compound	space group	system	functional	result	measured
CrGe₃Y	#194	opposite spins on successive (0001) layers	r²SCAN	D(E) averaged from about 0.2 eV below to about 0.2 eV above E_F 0.509 states/eV per atom; largest atomic spin magnetic moment 2.429 μ_B	-
Ta2Ga3	P4/m	-	PW91	D(E) averaged from about 0.2 eV below to about 0.2 eV above E_F 0.476 states/eV per atom	-
GeIrLa	#109	uniaxially strained by -0.8% along [001]	r²SCAN	D(E) averaged from about 0.2 eV below to about 0.2 eV above E_F 0.422 states/eV per atom; E_strain 0.419 meV/atom; tension-positive uniaxial stress -1.015 GPa	-
Pt	Fm-3m	-	vdW-DF-C09	D(E) averaged from about 0.2 eV below to about 0.2 eV above E_F 1.792 states/eV per atom; average band velocity magnitude at E_F 4.299 10⁵ m/s; shear modulus (VRH average) 56.95 GPa; Young's modulus E in the Hill approximation 160.0 GPa; C11 333.4 GPa; C12 252.5 GPa	shear modulus 61 GPa (fcc, commercial purity), Young's modulus 170 GPa (fcc, 293 K), C11 346 GPa (single crystal), C12 251 GPa (cubic, single crystal, 298 K)
face-centered cubic Co	-	biaxially strained by +1.2% in the (001) plane	r²SCAN	D(E) averaged from about 0.2 eV below to about 0.2 eV above E_F 0.654 states/eV per atom; average band velocity magnitude at E_F 5.330 10⁵ m/s; spin polarisation in the vicinity of the Fermi level -61.24 %; largest atomic spin magnetic moment 1.909 μ_B; E_strain 2.428 meV/atom; avg. in-plane stress (+ = tension) 2.794 GPa	Co (cubic close-packed (fcc), nanocrystalline, Fm-3m): ordered moment 1.8 μB (film, 21.6 nm, for Co, 300 K, SQUID magnetometry)
AsClLi₂	#187	-	GGA-PBE	D(E) averaged from about 0.2 eV below to about 0.2 eV above E_F 0.093 states/eV per atom	-
Cl₂NNa₄P	#156	-	GGA-PBE	D(E) averaged from about 0.2 eV below to about 0.2 eV above E_F 0.173 states/eV per atom	-
NbO₄Os	#65	uniaxially strained by -1% along [100]	BLYP	D(E) averaged from about 0.2 eV below to about 0.2 eV above E_F 0.567 states/eV per atom	-
PbIrPAs	P3m1	-1% biaxial strain in the (0001) plane	DFT-LDA	D(E) averaged from about 0.2 eV below to about 0.2 eV above E_F 0.414 states/eV per atom; average band velocity magnitude at E_F 6.702 10⁵ m/s	-
Al₃N₂P₂Sb	#6	under 20 GPa	GGA-PBE	D(E) averaged from about 0.2 eV below to about 0.2 eV above E_F 0.141 states/eV per atom	-
BaPd₂Sb₂	#123	biaxially strained by +2% in the (001) plane	DFT-LDA	D(E) averaged from about 0.2 eV below to about 0.2 eV above E_F 0.360 states/eV per atom	-
TaTe₄W	#187	-	GGA-PBEsol	D(E) averaged from about 0.2 eV below to about 0.2 eV above E_F 0.524 states/eV per atom	-
C₃Ge₄Si	#156	-	AM05	D(E) averaged from about 0.2 eV below to about 0.2 eV above E_F 0.268 states/eV per atom	-
HfSi₂Ti	#65	-	GGA-PBE	D(E) averaged from about 0.2 eV below to about 0.2 eV above E_F 0.537 states/eV per atom; average band velocity magnitude at E_F 3.901 10⁵ m/s	-
PdPtSi₂	#26	biaxially strained by +2% in the (001) plane	AM05	D(E) averaged from about 0.2 eV below to about 0.2 eV above E_F 0.258 states/eV per atom	-
GeMn₃	#221	same cell size and shape as Ni₃Ge	SCAN	D(E) averaged from about 0.2 eV below to about 0.2 eV above E_F 0.907 states/eV per atom; spin polarisation in the vicinity of the Fermi level 28.83 %; largest atomic spin magnetic moment 1.885 μ_B	unstrained GeMn3 (D0_19, P63/mmc): ordered moment 2.4 μB (for Mn, 77 K, composition Mn3.4Ge)